Zr2GeSiO8 (space group I-4), -1% biaxial strain in the (100) plane by HSE06@PBE => theoretical band gap 6.02 eV
CdMgC$_2$S$_6$ (space group R$\bar{3}$), -0.5% biaxial strain in the (0001) plane by DFT-PBE => hole effective mass (harmonic mean over directions) 1.082 mₑ, strain energy E$_s$ 0.334 meV atom⁻¹, average in-plane stress (tensile positive) -0.502 GPa
ScAlN2 (space group R-3m), on the lattice of InAlN2 by DFT (LDA) => Hill shear modulus 119.1 GPa, E$_{VRH}$ 290.9 GPa, C$_{11}$ 400.4 GPa, C$_{12}$ 96.98 GPa, C$_{13}$ 29.61 GPa
H2InFeS4 (space group Pm) by DFT-PBEsol => ρ$_{calc}$ 3.811 g/cm3, avg. NN distance r$_{NN}$ 1.943 Å, lattice parameter along the a axis 3.550 Å, cell parameter along the b axis 4.473 Å, lattice parameter c 8.444 Å, β (conventional cell) 102.1 deg
rock-salt HfC (space group Fm$\bar{3}$m), +2% biaxial strain in the (001) plane by RPBE => DOS within ~0.2 eV of E$_F$ 0.140 states/eV per atom, strain energy E$_s$ 16.13 meV atom⁻¹, average in-plane stress (tensile positive) 9.751 GPa
NaY$_2$FeO$_6$ (space group R$\bar{3}$), +1.5% uniaxial strain along [0001] by DFT-PBEsol => effective mass of electrons 1.57 mₑ
MoSSe, 2D sheet, +4.8% biaxial strain in its plane by DFT-PBEsol => lowest optical phonon frequency at Γ (imaginary shown as negative) 111.5 cm-1
HfTiO4 (space group P-4m2), on the lattice of HfSnO4 by GW (G0W0@PBE) => theoretical lowest direct band-gap energy E$_{dir}$ 3.770 eV
Cd7HgS8 (space group Cm), -1% biaxial strain in the (010) plane by DFT-PBEsol => maximum distance from Hg to its first-shell neighbors 2.544 Å, ε$_{zz}$ (z normal to the (010) plane) 1.180 %
tetragonal AgI (space group P4/nmm) by PBE+D3(BJ) => V/N 30.1 Å³ per atom [measured: AgI (P6mm): volume = 34.45 Å³/atom (diffraction)]
Pd$_3$PtGe$_2$Si$_2$ (space group Pm), -0.5% uniaxial strain along [100] by DFT-PBE => V/N 15.9 Å³ per atom
vacancy-ordered double perovskite Cs2SnCl6 (space group Fm-3m), +2% biaxial strain in the (001) plane, other dimensions held by DFT-PBE (remark: without LO-TO splitting) => highest optical phonon frequency at Γ 280 cm-1 [measured: unstrained Cs2SnCl6 (vacancy-ordered double perovskite, Fm-3m): highest zone-centre phonon = 308 cm⁻¹ (powder, Raman spectroscopy)]